First-principles data

Calculations on CdZnSiO4 in Pnma with HSE06 yield a computed band-gap energy of 4.0 eV.

When BeS (F-43m) is measured, the band gap is 5.5 eV. Calculations on BeS in Cc with r²SCAN yield a computed band-gap energy of 2.8 eV.

In experiments on YCuO2 (phase not stated), the optical gap is 3.5 eV. Calculations on YCuO2 in P21/m with r2SCAN+U yield a computed band-gap energy of 2.1 eV.

With HSE06, we obtain for Mg6Zn14UTe3O32 in C2 a computed band-gap energy of 3.5 eV.

In the lab, Lu2O2S (P-3m1) shows an optical gap of 4.48 eV (at an unstated temperature, by diffuse reflectance, on a powder). Calculations on Lu2O2S in P-3m1 with r2SCAN+rVV10 yield a computed band-gap energy of 3.5 eV.

Calculations on KBaGaTeO6 in F-43m with HSE06 yield a computed band-gap energy of 1.2 eV.

Calculations on RbThZrP3 in P21/m with HSEsol yield a computed band-gap energy of 0.6 eV.

With HSE06, we obtain for MnCo7As24 in R-3 a computed band-gap energy of 0.0 eV.

With HSE06, we obtain for ThSiC2 in Pbca a computed band-gap energy of 1.2 eV.

Experiment gives Sr3Ti2O7 (layered perovskite, I4/mmm) a band gap of 3.2 eV. Calculations on Sr3Ti2O7 in P4/mmm with HSE06 yield a computed band-gap energy of 3.3 eV.

Calculations on KHgB2CN in Cm with r2SCAN+rVV10 yield a computed band-gap energy of 0.0 eV.

With r²SCAN, we obtain for SrMnHf2S6 in C2/m a computed band-gap energy of 1.3 eV.

Calculations on Sc2O2Se in P21/m with HSE06 yield a computed band-gap energy of 3.0 eV.

With HSE06, we obtain for Na2PdPtIn in Cc a computed band-gap energy of 0.0 eV.

With r²SCAN, we obtain for Ca3MnN3 in C2/m a computed band-gap energy of 0.1 eV.

With r2SCANh, we obtain for Sr23ThHfTe7O48 in P-1 a computed band-gap energy of 3.9 eV.

With HSE06, we obtain for GaAl3SbAs3 in Pmm2 a computed band-gap energy of 1.4 eV.

With GW (G0W0@r2SCAN), we obtain for MgGa2GeP4 in I-42m (start: r²SCAN) a computed band-gap energy of 2.4 eV.

Calculations on CsSe4S5 in P-1 with HSE06 yield a computed band-gap energy of 2.0 eV.

Calculations on EuAl35ON35 in P3m1 with HSE06 yield a computed band-gap energy of 2.1 eV.

Calculations on KCu2PSe4 in P213 with HSE06 yield a computed band-gap energy of 1.7 eV.

Calculations on MgCdS2 in I-42d with r2SCAN+rVV10 yield a computed band-gap energy of 2.7 eV.

Calculations on double perovskite Ba2YBiO6 with HSE06 yield a computed band-gap energy of 3.9 eV.

Calculations on Sr8Hf3Ge5O24 in I4/mmm with an optimally tuned hybrid with spin-orbit coupling yield a computed band-gap energy of 5.8 eV.